[HSE06@PBE] CdS (cadmium(II) sulfide) [P6_3mc], +0.75% uniaxial strain parallel to [0001]: computed bandgap energy = 2.05 eV; vs measured: unstrained CdS (wurtzite, zincblende): band gap 2.42 eV (300 K, direct)
[DFT-PBE] ordered Ga0.5Al0.5N [P3m1]: computed bandgap energy = 2.69 eV
[B3LYP] Ca5As3H [P6_3/mcm], (0001) plane strained biaxially by -2%: computed bandgap energy = 1.60 eV
[GW (G0W0 from PBE)] SnPtS3Se [P3m1], -0.8% biaxial strain in the (0001) plane (remark: doubtful: the step to a band edge, which was taken from another method's bands, may not hold here): computed bandgap energy = 1.11 eV
[HSE06@PBE] Hf2S3O [P2_1], (001) plane strained biaxially by -1.2%: computed bandgap energy = 2.32 eV
[DFT-PBE] ordered Sn0.3Ge0.7 [R3m], biaxially strained by +2.25% in the (0001) plane, cell otherwise fixed: computed bandgap energy = 0.00 eV
[TPSS] 4H-ZnS [P63mc], -1.5% biaxial strain in the (0001) plane: computed bandgap energy = 2.40 eV; vs measured: unstrained ZnS (4H, P63mc): band gap 3.85 eV
[rVV10] L10 PdZn [P4/mmm], +1.6% uniaxial strain along [001]: computed bandgap energy = 0.00 eV
[DFT-PBEsol] alpha-Si3N4 [P31c], +1.6% uniaxial strain along [0001]: computed bandgap energy = 4.73 eV; vs measured: unstrained Si3N4 (P31c): optical gap 5.6 eV (powder, diffuse reflectance edge)
[HSE06@PBE] Ge3Si3N8 [Pm], +1% uniaxial strain along [001]: computed bandgap energy = 4.63 eV
[DFT-HSE06] ZrTiSn2S8, sheet, -3% biaxial strain in its plane: computed bandgap energy = 0.78 eV
[HSE06@PBE] Cd3SSeTe [Imm2]: computed bandgap energy = 1.27 eV
[B3LYP] MgO [Fm-3m]: computed bandgap energy = 6.66 eV; vs measured: band gap 7.8 eV (rock-salt, approximate)
[DFT-PBEsol] ordered Ga0.5Sc0.5N [R3m], fixed GaAlN2 cell: computed bandgap energy = 3.09 eV
[DFT (LDA)] ZrSiC2 [R3m], +3.6% biaxial strain in the (0001) plane, other dimensions held: computed bandgap energy = 1.06 eV
[TPSS] TiNbCo4 [F-43m], (111) plane strained biaxially by +1.2%: computed bandgap energy = 0.00 eV